DFT results

Q: What does PET-OMat-S (machine-learned potential) give for Sc4AlBN6 in P3m1?
A: The volume is 12.6 A^3/atom.

Q: What does SevenNet-0+D3(BJ) (machine-learned potential) give for KLaZr2O6 in Amm2?
A: The formation energy from the elements is -3.25 eV/atom.

Experiment gives BiFeO3 (R3c) a volume of 12.47 Å³/atom (295 K, diffraction).
Q: What does MACE-MPA-0 (machine-learned potential) give for rhombohedral BiFeO3 in R3c?
A: The volume is 13.1 A^3/atom.

Task: estimate the PBE+U result for GdLaB12 in P4/mmm.
Answer: formation energy from the elements -0.49 eV/atom

When Si3N4 (amorphous) is measured, the electron mass is 0.5 m_e (film, approximate value).
Q: What does PBE+D3 give for β-Si3N4?
A: The electron band mass is 0.50 m_0.

Task: estimate the DFT-PBEsol result for Ta3Nb4C7 in C2/m.
Answer: D_calc 10.78 g/cm3, mean nearest-neighbor separation 2.215 angstrom, a 13.71 angstrom, unit cell dimension b 3.145 angstrom, unit-cell edge length c 7.702 angstrom and angle between the a and c axes of the conventional cell 112.1 °

Task: estimate the PBE0@PBE result for NaO in P-62m (-0.8% biaxial strain in the (11-20) plane).
Answer: theoretical band gap 4.62 eV

Q: What does MACE-MPA-0 (machine-learned potential) give for BaSiSO6 in F-43m?
A: The formation energy from the elements is -1.38 eV/atom.

Task: estimate the DFT (LDA) result for ScInAlN3 in I4mm (uniaxial strain ∥ [110]: -1%).
Answer: theoretical band gap 0.71 eV

Q: What does SevenNet-l3i5+D3(BJ) (machine-learned potential) give for MgZn2O3 in Cm (Cm ordered phase, 39% dissimilar pairs)?
A: The formation energy from the elements is -1.87 eV/atom.

Q: What does DFT-r2SCAN give for Mg4WSiO8 in P3m1?
A: The volume is 11.0 A^3/atom.

Measurements on Si0.5Ge0.5 (diamond-type random alloy, Fd-3m) find a highest zone-centre phonon of 490 cm⁻¹ (film, 300 K, Raman scattering).
Q: What does DFT-r2SCAN give for zinc-blende Si0.5Ge0.5 (-0.5% equibiaxial strain in (001)) (remark: without LO-TO splitting)?
A: The highest Γ-point phonon frequency is 418 1/cm.

Q: What does DFT-PBE give for Na2ReMoO6 in R-3 (sheared by +2.4% between the [1-100] and [0001] axes)?
A: The mean nearest-neighbor separation is 2.076 angstrom, the shortest Re nearest-neighbour distance is 1.926 angstrom and the d_max from Re to its first coordination shell is 1.951 angstrom.

Q: What does MACE-MPA-0 (machine-learned potential) give for PdNi3Si4 in Amm2 (remark: without LO-TO splitting)?
A: The highest Γ-point phonon frequency is 354 1/cm.

Task: estimate the EAM (force field) result for CoNiAl3 in R3m (-1% biaxial strain in the (0001) plane).
Answer: volume 13.0 A^3/atom

Task: estimate the DFT-PBE result for K5NaSe3 in P-62m (at 6 GPa).
Answer: ΔV/V -25.92 %

Q: What does DFT-PBEsol give for InAsO4 in P3_121?
A: The D_calc is 4.698 g/cm3, the mean nearest-neighbor separation is 1.774 angstrom, the a is 5.057 angstrom, the unit-cell edge length c is 12.15 angstrom and the mean bond length between the In site and its 4 nearest neighbours is 2.050 angstrom.

Q: What does LAK give for GeC in P6_3/mmc (remark: doubtful: it includes the strain energy of another functional's geometry)?
A: The total-energy difference E − E_Cm is 594.5 meV per atom.

Task: estimate the rev-vdW-DF2 result for ZnGeS2 in P4mm.
Answer: volume 20.9 A^3/atom

Q: What does DFT-PBEsol give for ordered Hf0.75Zr0.25O2 in I-42m (using the Hf3TiO8 cell parameters)?
A: The mean nearest-neighbor separation is 2.050 angstrom and the mean bond length between the Zr site and its 4 nearest neighbours is 2.066 angstrom.

Q: What does DFT-PBEsol give for Au2HgSiTe4 in I-42m?
A: The formation energy from the elements is -0.03 eV/atom.

Q: What does DFT-PBEsol give for a free-standing 2D crystal of GaTe?
A: The conduction band minimum below the vacuum level is 3.82 eV.

Q: What does DFT-r2SCAN give for GaN5O14 in I-4?
A: The theoretical band gap is 2.04 eV.

In the lab, MgCl2 (R-3m) shows a band gap of 9.2 eV.
Task: estimate the HSE06@PBE result for MgCl2 in P42/mnm.
Answer: theoretical band gap 5.95 eV